Calculated properties

When a 2D form of TiSeTe is calculated with DFT (PBEsol) (remark: doubtful), the work function is 4.84 eV. We ran DFT (PBE) on rhombohedral Ni3Sb (space group R-3m, No. 166) (in the Ni3Ru lattice) and found that its mean distance to the nearest neighbour is 2.469 Å and its mean distance from the Sb site to its 12 nearest neighbours is 2.608 Å. We ran rSCAN on a 2D form of InSe and found that its electron affinity is 4.47 eV. When orthorhombic ordered W0.25Mo0.75S2 (space group Imm2, No. 44) is calculated with PBE+D3(BJ), the hole mass (harmonic mean over directions) is 0.696 m_e. We ran rSCAN on monoclinic ordered IrSi0.25Ge0.75 (space group Pm, No. 6) (in the Ni4SiGe3 lattice) and found that its density of states within about 0.2 eV of the Fermi level is 0.475 states/eV per atom. When α-Ga4GeO8 (space group C2/m, No. 12) is calculated with DFT (PBEsol), the calculated smallest direct gap is 2.272 eV. Experimentally, Al0.5In0.5N (alloy, wurtzite, P63mc) has an optical gap of 2.56 eV (film, sputtered on sapphire, degenerate n-type 10^20-10^21 cm-3, Burstein-Moss shifted). We ran DFT (PBEsol) on InAlN2 (space group P3m1) (+1% biaxial strain in the (10-10) plane) and found that its calculated smallest direct gap is 0.801 eV. When tetragonal Ti7C3N4 (space group I4mm, No. 107) (at 4.5 GPa) is calculated with GFN1-xTB (tight binding), the volume is 9.3 Å³ per atom. We ran DFT (PBE) on osbornite (TiN) (-1% [001] uniaxial strain) (remark: without LO-TO splitting) and found that its top optical phonon is 536 cm⁻¹. We ran DFT (PBE) on tetragonal Al9PtNi2 (space group P4/mmm, No. 123) and found that its volume is 14.6 Å³ per atom. When rhombohedral ordered Sn0.5Si0.5C (space group R3m, No. 160) is calculated with PET-OMAD-S (machine-learned potential), the lowest optical phonon at the zone centre (negative if imaginary) is 148.5 cm⁻¹. When a 2D form of BiInBr6 is calculated with PET-MAD-S 1.6+D3(BJ) (machine-learned potential), the lowest optical phonon at the zone centre (negative if imaginary) is 33.97 cm⁻¹. We ran PW91 on monoclinic ordered Si2.5Ge0.5N4 (space group Pm, No. 6) (+3% [100] uniaxial strain) and found that its calculated smallest direct gap is 4.076 eV. We ran r2SCAN meta-GGA on Ca5Ga2As6 (space group Pbam) (-1.2% biaxial strain in the (100) plane) and found that its energy relative to the unstrained cell is 3.079 meV/atom and its mean in-plane stress, positive in tension is -1.665 GPa. We ran bond-order (force field) on tetragonal Cd3SeTe2 (space group I-4m2, No. 119) (at 3 GPa) and found that its volume is 29.6 Å³ per atom. We ran r2SCAN meta-GGA on wurtzite SiC (ε_biax = +1.5% in the (0001) plane, all other strains zero) and found that its lowest optical phonon at the zone centre (negative if imaginary) is 270.9 cm⁻¹. Experiment gives GaP (F-43m) an electron mass of 0.25 m_e (n-type, cyclotron mass, B along [100], pulsed-field cyclotron resonance). We ran DFT (PBE) on zinc blende GaP (in the AlP lattice) (remark: doubtful) and found that its mean electron mass is 0.10 electron masses. When monoclinic Pb3SeO6 (space group P2_1/m, No. 11) is calculated with DFT-LDA (remark: doubtful), the hole mass (harmonic mean over directions) is 2.977 m_e. When tetragonal BaSr2Nb3O9 (space group P4/mmm, No. 123) (biaxially strained by +2.4% in the (110) plane) is calculated with PET-OMat-S (machine-learned potential), the energy relative to the unstrained cell is 12.64 meV/atom and the mean in-plane stress, positive in tension is 5.970 GPa. In the lab, CsAlO2 (Fd-3m) shows a volume of 16.60 Å³/atom (diffraction). We ran DFT (PBEsol) on cubic CsAlO2 (space group Fd-3m, No. 227) and found that its volume is 16.7 Å³ per atom. We ran DFT (PBEsol) on orthorhombic ordered Hf0.25Zr0.75Si (space group Pmm2, No. 25) (in the HfTi3Si4 lattice) and found that its density of states within about 0.2 eV of the Fermi level is 0.383 states/eV per atom. When InGa2P3 (space group I-4m2) (-1.2% uniaxial strain along [100]) is calculated with MACE-MPA-0 (machine-learned potential), the energy relative to the unstrained cell is 1.074 meV/atom and the uniaxial stress, positive in tension is -1.263 GPa. When SnSi4C5 (space group R3m) (+0.75% shear strain between [1-100] and [0001]) is calculated with GFN1-xTB (tight binding), the calculated band gap is 1.81 eV. Experimentally, ZnS (phase not stated) has a formation enthalpy of -206 kJ/mol (298 K). When 15R-ZnS (input structure: variant 2 in space group R3m) is calculated with r2SCAN meta-GGA, the energy of formation is -0.98 eV per atom.